Calculated properties

Formula, Symmetry, System, Functional, Remark, Result, measured
α-GeTe, -, +2% equibiaxial strain in (0001), LDA, -, theoretical E_g^dir 0.767 eV, -
RuGa, R-3m, -, GGA-PBEsol, -, N(E) within ~0.4 eV of E_F 0.779 states/eV per atom; Hill shear modulus 103.0 GPa; E_Hill 268.7 GPa; C11 381.1 GPa; C12 161.5 GPa; C13 145.8 GPa, -
AlBAs2, P-4m2, -, GW (G0W0@PBE), -, theoretical E_g^dir 1.331 eV, -
beta-Sn, I41/amd, "+4.5% biaxial strain in the (001) plane, other dimensions held", GGA-PBEsol, -, "N(E) within ~0.2 eV of E_F 0.530 states/eV per atom; mean Fermi velocity ⟨v_F⟩ 12.21 10⁵ m/s; unscreened plasma energy averaged over polarisation directions 8.947 eV; in-plane Drude plasma frequency 9.286 eV; bare c-axis plasma frequency ω_p,c 8.228 eV; ρ × λ (directional average) 8.151 10⁻¹⁶ Ω m²", -
GeSiC2, P-4m2, -, mBJ+SOC, -, m_e* 0.33 m₀, -
Na4H3F, Pm-3m, -, GGA-PBEsol, -, ε(0) 8.0, -
stishovite (SiO2), P4_2/mnm, -, B3LYP, -, theoretical E_g^dir 7.838 eV, "optical gap = 8.75 eV (single crystal, 290 K, optical absorption threshold)"
VSb2, I4/mcm, in the TiSb2 lattice, PW91, -, magnetization M 0.00 Bohr magnetons per atom, -
tetragonal YC2, -, -, GGA-PBEsol, -, "N(E) within ~0.2 eV of E_F 0.254 states/eV per atom; mean Fermi velocity ⟨v_F⟩ 9.397 10⁵ m/s; unscreened plasma energy averaged over polarisation directions 7.038 eV; in-plane Drude plasma frequency 6.566 eV; bare c-axis plasma frequency ω_p,c 7.898 eV; ρ × λ (directional average) 10.29 10⁻¹⁶ Ω m²", -
rock-salt ScS, -, +3% equibiaxial strain in (111), GGA-PBEsol, -, average volume per atom 17.5 Å^3/atom, unstrained ScS (Fm-3m): volume = 17.23 Å³/atom (diffraction)
B1 MgSe, -, -, GGA-PBE, -, heat of formation -1.24 eV atom⁻¹, "formation enthalpy = -272 kJ/mol (NaCl type (B1), 298 K)"
Cu3Au-type NbIr3, -, -, GGA-PBEsol, without LO-TO splitting, highest optical phonon frequency at Γ 173 1/cm, -